Calculated properties

SiCN2 (Pmn21), +3% biaxial strain in the (001) plane by r²SCAN => static dielectric constant 8.4
Na4Cl3Br (No. 221) by GGA-PBEsol => static dielectric constant 6.6
InGaAl2O6 (R3m) by r2SCAN+D3(BJ) => static dielectric constant 12.9
calcium monoselenide (No. 194) by GGA-PBEsol => static dielectric constant 8.0 [observed: CaSe (Fm-3m): static permittivity = 7.8]
CaSb2ZrO6 (No. 146) by GGA-PBEsol => static dielectric constant 11.2
scandium gallium nitride ScGaN2 (No. 160), lattice fixed to that of ScAlN2 by r²SCAN => static dielectric constant 11.1
ZnAl4As4S (No. 160), +0.8% biaxial strain parallel to (0001) by GGA-PBEsol (remark: doubtful) => static dielectric constant 11.5
AgBC4PN3 (No. 160) by r²SCAN => static dielectric constant 3.3
Mg3Hf2TiIr3Al3 (Imm2), +0.75% biaxial strain in the (001) plane by GGA-PBEsol (remark: doubtful) => static dielectric constant 37.4
calcium mercury oxide Ca2HgO3 (No. 166) by GGA-PBEsol => static dielectric constant 10.5
alpha-trigermanium tetranitride, -1.2% strain applied along the [11-20] axis by GGA-PBEsol => static dielectric constant 10.0 [observed: Ge3N4 (phase not stated): static permittivity = 6.5 (film)]
potassium tetrahydrogallate (No. 216) by GAM => static dielectric constant 7.9
Cs6OTe2 (Fm-3m) by r2SCAN+D3(BJ)-ATM => static dielectric constant 9.7
Rb2HfF4Cl2 (C2/m) by r²SCAN => static dielectric constant 6.6
RbLi2BiBr3Cl3 (No. 1), -1% biaxial strain parallel to (100) by GGA-PBEsol => static dielectric constant 9.0
AgGaSe2O8 (No. 12) by GGA-PBEsol (remark: doubtful) => static dielectric constant 10.1
zinc hafnium oxide ZnHfO3 (No. 161) by r2SCAN+D3(BJ)-ATM => static dielectric constant 26.7
Rb2KTeH (P4/mmm) by SG4 => static dielectric constant 13.3
powellite (calcium molybdenum oxide), -2% biaxial strain parallel to (001) by r²SCAN => static dielectric constant 10.7 [observed: unstrained CaMoO4 (scheelite, tetragonal, I41/a): static permittivity = 10.79 (ceramic, microwave dielectric measurement)]
delafossite YCuO2 (No. 166) by r²SCAN => static dielectric constant 10.3
rubidium indium thallium selenide RbIn2TlSe4 (No. 187), -2% biaxial strain parallel to (10-10) by GGA-PBEsol (remark: doubtful) => static dielectric constant 20.1
cesium sodium gallium hydride Cs2NaGaH6 (No. 225) by DFT-LDA => static dielectric constant 10.2
CaGeF6 (No. 225), under an applied pressure of 4 GPa by SG4 => static dielectric constant 4.6
calcium palladium oxide CaPdO3 (No. 63) by GGA-PBEsol (remark: doubtful) => static dielectric constant 15.6